| Compound | Symmetry | System | Functional | Remark | Result | observed |
|---|---|---|---|---|---|---|
| CdBr2 | I-42d | - | DD-r2SCANH | - | calculated smallest direct gap 5.038 eV | CdBr2 (R-3m): band gap = 4.5 eV |
| zinc metagermanate (ZnGeO3) | R32, No. 155 | using the NiGeO3 cell parameters | DFT-PBEsol | - | elastic constant C33 368.2 GPa; elastic constant C44 79.14 GPa; Poisson's ratio (Hill average) 0.346; longitudinal speed of sound in a polycrystal 7.265 km/s; transverse speed of sound in a polycrystal 3.524 km/s; elastic Debye temperature 557.0 K | - |
| TiWCo4Ag2 | P-4m2 | - | MACE-MPA-0 (machine-learned potential) | - | lowest optical phonon at the zone centre (negative if imaginary) 87.20 cm⁻¹ | - |
| Au7AgCuSn3 | Imm2 | - | optB88-vdW | doubtful: it includes the strain energy of another functional's geometry | energy of formation -0.03 eV per atom | - |
| GdAuOS | Cmme, No. 67 | - | DFT-HSE06 | - | largest spin moment on one atom 6.849 μB | - |
| 4H-zinc sulfide | - | uniaxial strain ∥ [0001]: +2%, transverse dimensions constant | DFT-PBEsol | without LO-TO splitting | top optical phonon 327 cm⁻¹ | unstrained ZnS (F-43m): highest zone-centre phonon = 277 cm⁻¹ (Raman scattering at room temperature) |
| SrSn2NiF8 | P2/m, No. 10 | using the SrCo2NiF8 cell parameters | PBEsol+DMFT | - | largest lasting moment of a d shell in the paramagnet 1.914 μB; largest instantaneous moment of a d shell 1.937 μB | - |
| Zr2PdNiCu2In2 | P-4m2, No. 115 | - | PET-OMat-S (machine-learned potential) | - | energy of formation -0.41 eV per atom | - |